First-principles data

crystal, symmetry, theory, result, expt.
CuAsTe, Pnma, r²SCAN, B0 60 GPa, -
Bi3As5O12, P1, "r2SCAN, of the electrons alone, at long wavelengths", refractive index anisotropy (Δn) 0.115; refractive index (RI) 2.143, -
borazine (B3N3H6), -, r2SCAN+rVV10, cell volume per atom 9.1 Å3/atom, volume 10.14 Å³/atom (diffraction)
ZnBe3Te4, I-42m, r2SCAN+rVV10, theoretical density 5.27 g/cm³; signed distance to the hull of all other phases (positive above) 10 meV atom⁻¹; E_coh 3.39 eV/atom, -
KLaAlNbO6, F-43m, r²SCAN, modulus of rigidity 111 GPa; E 278 GPa, -
γ-BiB3O6, P2_1/c, "an optimally tuned hybrid (PBE-based, with a spin-orbit correction)", calculated lowest direct band gap minus fundamental band gap from the optimally tuned hybrid 0.00 eV, -
Li5Si2B12, P21/m, DFT-LDA, reflectivity at 58.4 nm (TDDFT) 9.2 %; reflectivity at 30.4 nm (TDDFT) 0.34 %; TD-DFT optical penetration depth δp at λ = 58.4 nm 20.3 nm; TD-DFT optical penetration depth δp at λ = 30.4 nm 89.5 nm, -
SnBrF, Pnma, DD-r2SCANH with spin-orbit coupling, offset of the lowest direct gap above the band gap computed with DD-r²SCANH 0.08 eV, -